Computed values

Calculations on CaPd2SiP [I4mm] with PET-OMat-S (machine-learned potential) yield a mean atomic volume of 17 Å³/atom. Calculations on Ta4Nb7 [P-1, No. 2] (-1.5% (001) biaxial strain, out-of-plane dimension fixed) with BEEF-vdW yield a N(E) within ~0.4 eV of EF of 1.393 states/eV per atom. With PET-OMat-S+D3(BJ) (machine-learned potential), we obtain for Ba3As2N [P-62m, No. 189] a c11 of 49.26 GPa, a c12 of 28.97 GPa, a c13 of 19.07 GPa, a c33 of 47.10 GPa and a c44 of -15.55 GPa. With r2SCAN meta-GGA, we obtain for ordered Cd0.8Mg0.2S0.6Te0.4 [Cm, No. 8] (remark: doubtful) a hole effective mass (harmonic mean over directions) of 0.370 mₑ. Calculations on Zn2GeO4 [I-42d, No. 122] with r2SCAN meta-GGA yield a calculated band-gap energy of 2.5 eV. In experiments on Zn2GeO4 (R-3), the band gap is 4.9 eV (300 K). Calculations on Rh2O3(II)-type Fe2O3 (-2.25% (100) biaxial strain, out-of-plane dimension fixed) with HSE06 hybrid DFT yield a magnetic moment per atom of 2.0 μB/atom. As measured, unstrained Fe2O3 (γ) has a saturation moment per atom of 0.472 μB (4.2 K). Calculations on W2Ru4IrPt [C2, No. 5] (C2 atomic arrangement) with r2SCAN+D3(BJ)-ATM+SOC yield a N(E) within ~0.4 eV of EF of 0.520 states/eV per atom. Calculations on BaRu2Sb2 [I4/mmm, No. 139] with SG4 yield a heat of formation of -0.4 eV/atom. With M06-SX, we obtain for In2Al6Sb5As3 [P3m1] (-1.5% biaxial strain in the (0001) plane) a calculated smallest valence-to-conduction band gap at the same k-point of 0.474 eV and an optical transition energy (median) of 4.475 eV. Calculations on MnCo2Ge [Fm-3m, No. 225] ((001) in-plane biaxial strain of -3%) with HSE06 hybrid DFT yield a calculated band-gap energy of 0.0 eV. Measurements on unstrained MnCo2Ge (L21 Heusler, Fm-3m) find a band gap of 0 eV (metallic, no gap). Calculations on BeMnS2 [I-42d, No. 122] (pressure: 3 GPa) with r2SCAN meta-GGA yield a hole effective mass (harmonic mean over directions) of 1.719 mₑ, a maximum site-projected spin moment of 4.236 μB and an optical transition energy (median) of 6.795 eV. With r2SCAN meta-GGA, we obtain for wurtzite InSb [P63mc] a mean atomic volume of 35 Å³/atom. As measured, InSb (F-43m) has a volume of 33.98 Å³/atom (diffraction). With PET-OMat-S+D3(BJ) (machine-learned potential), we obtain for Cu3ScAl2Se6 [C2, No. 5] a mean atomic volume of 21 Å³/atom. With HSE06 hybrid DFT, we obtain for Tl4Bi3Sb [I4/mmm] a frequency of the lowest Γ-point optical mode (negative values denote imaginary frequencies) of -87.09 1/cm. Calculations on TiTa7 [P4/mmm, No. 123] (at the lattice parameters of TiW7) with DFT (PBEsol) yield a calculated band-gap energy of 0.0 eV. Calculations on Pb5SiO8 [P-1, No. 2] with LAK yield a calculated smallest valence-to-conduction band gap at the same k-point of 2.718 eV. With PBEsol+DMFT, we obtain for MoGa [Pm-3m, No. 221] a highest long-lived on-site d-electron moment in the paramagnetic (PM) phase of 0.247 μB, a largest equal-time local magnetic moment of any d shell of 1.822 μB and a quasiparticle mass enhancement factor m*/mb of 1.199. Calculations on ScCrIr6 [P4/mmm, No. 123] with DFT-LDA yield a mean atomic volume of 14 Å³/atom. With SevenNet-0 (machine-learned potential), we obtain for LaNiCuSi2 [P4/nmm] (+0.5% biaxial strain in the (001) plane) a mean atomic volume of 17 Å³/atom. With DFT (PBEsol), we obtain for FeCoPtMn5 [Pmm2] (remark: doubtful) a crystal density of 10.75 g/cm3, a ⟨dNN⟩ of 2.461 Å, a cell parameter a of 3.565 Å, a b of 3.571 Å, a c-axis lattice parameter of 7.091 Å and a ⟨dNN⟩ (Mn site, 12-fold coordination) of 2.518 Å. Calculations on Li3TaO4 [I-43m] with SevenNet-0 (machine-learned potential) yield a bulk modulus B0 of 98 GPa. Calculations on Hf4Ru3Zn [P4/mmm, No. 123] (pressure: 6 GPa) with DFT (PBEsol) yield a mean atomic volume of 16 Å³/atom. With rSCAN, we obtain for RaAgSCl [P4/nmm, No. 129] a heat of formation of -1.6 eV/atom. Calculations on CuAl2GeO6 [P-3m1, No. 164] with HSE06+D3(BJ) yield a maximum site-projected spin moment of 0.784 μB.